[rev-vdW-DF2] La₄SiGeBr₄ (#10), sheared by +3.6% between the [100] and [010] axes (remark: doubtful: the gap is so narrow that the bands may be inverted): average electron effective mass = 0.26 mₑ
[DD-RSH-CAM] Ca₂SnO₄ (#139): calculated electronic band gap = 5.93 eV; vs experiment: Ca2SnO4 (Pbam): band gap 5.05 eV
[HSE] Cd₅S₃SeTe (#160): average DOS within approximately ±0.2 eV of the Fermi level = 0.086 states/eV per atom
[r2SCAN+rVV10] Co₄PdNi (#187): total magnetic moment per atom = 1.40 Bohr magnetons per atom
[vdW-DF3-opt1] NiAu3In (I4mm), at 10 GPa: average DOS within approximately ±0.2 eV of the Fermi level = 0.484 states/eV per atom
[r²SCAN] HgAsP (#5) (remark: doubtful: it relaxed to a cell whose proportions differ from the given one's by over 8%): ΔHf = 0.10 eV per atom
[r²SCAN] FeGa₂ (#123) (remark: not the ground state; doubtful): average DOS within approximately ±0.2 eV of the Fermi level = 0.662 states/eV per atom, average electron speed at the Fermi level = 4.228 10⁵ m/s
[r²SCAN] Cu4ZnCdAl2Te8 (Amm2), +0.5% biaxial strain in the (001) plane: lattice parameter a = 8.575 Å, b-axis length = 8.560 Å, c-axis lattice parameter = 12.16 Å, density = 5.608 g cm⁻³, mean nearest-neighbour distance = 2.598 Å, shortest bond length from Cd to its first coordination sphere = 2.797 Å
[GGA-PBEsol] pseudobrookite Ga₂TiO₅: calculated min. direct gap = 2.943 eV
[PET-MAD-S 1.6 (machine-learned potential)] Ag3BiGa2Se6 (I-4) (remark: without LO-TO splitting): highest-frequency Γ mode without LO–TO splitting = 238 cm-1
[HSE] L10 AuCu (P4/mmm), -1.5% biaxial strain in the (100) plane: average volume per atom = 14.6 Å³/atom; vs experiment: unstrained AuCu (P4/mmm): volume 14.39 Å³/atom (diffraction)
[GGA-PBEsol] SrCo2B2 (Fddd): average volume per atom = 12.6 Å³/atom
[HSE] NiZn₂O₄ (#74), (010)-plane biaxial strain: -1.5% (remark: doubtful): calculated electronic band gap = 0.77 eV
[revPBE0] BiNS2F6 (Cmmm), +2.25% shear strain between [100] and [010]: calculated min. direct gap = 3.670 eV
[GGA-PBEsol] YCuF₆ (#148): calculated electronic band gap = 0.95 eV
[SOGGA] YCoNiAs₂ (#129): average volume per atom = 15.1 Å³/atom
[r²SCAN] CrP (#109), fixed VP cell: mean nearest-neighbour distance = 2.354 Å, average nearest-neighbor distance at the 6-coordinate Cr site = 2.389 Å
[MS2] dhcp Al (P63/mmc), +1.5% biaxial strain in the (0001) plane: calculated electronic band gap = 0.00 eV; vs experiment: unstrained Al (Fm-3m): band gap 0 eV (a metal, no gap)
[r2SCAN+rVV10] VSSe (#186) (remark: not the ground state; doubtful): average volume per atom = 18.6 Å³/atom
[GGA-PBEsol] Cu₄In₃Bi (#12): ΔHf = 0.05 eV per atom
[PBEsol+D3(BJ)] C₃₀H₁₂O₄ (#2), under 4 GPa: calculated min. direct gap = 1.273 eV; vs experiment: C30H12O4 (P-1): optical gap 2.2 eV (film, UV-vis absorption onset)
[MS1] KAg₃CdC₆N₆ (#149), (0001)-plane biaxial strain: +1%: mh* (harmonic average over directions) = 1.132 mₑ, strain energy Es = -0.091 meV atom⁻¹, half-trace of the in-plane stress tensor (compression negative) = 0.142 GPa
[r2SCANh] Cd₂Zn₃Se₃Te₂ (#160): calculated electronic band gap = 0.91 eV
[HSE06@PBE] HfWO5 (Pm), +2% biaxial strain in the (001) plane: calculated min. direct gap = 3.344 eV
[GGA-PBEsol] Ti6MoWFe4 (I4/mmm): average DOS within approximately ±0.4 eV of the Fermi level = 0.705 states/eV per atom
[HSE] Ti₂VAu (#40): average volume per atom = 15.5 Å³/atom
[GGA-PBEsol] NbIrCo₂ (#38): average volume per atom = 12.7 Å³/atom
[PET-OMAD-S (machine-learned potential)] Sc₂PdCu (#225): average volume per atom = 17.0 Å³/atom
[GGA-PBEsol] Lu4Sn3GeO14 (R-3m): average volume per atom = 12.0 Å³/atom
[SOGGA11] CuAgSn (#166): average volume per atom = 20.6 Å³/atom
[PBEsol+DMFT] RuO₂ (#136): largest paramagnetic-state d-shell local moment at long times = 0.668 Bohr magnetons, instantaneous d-shell moment (maximum over sites) = 1.668 Bohr magnetons, mass enhancement factor = 1.675
[GGA-PBEsol] HfZr₄Zn (#123), (100)-plane biaxial strain: +0.75%: average volume per atom = 20.9 Å³/atom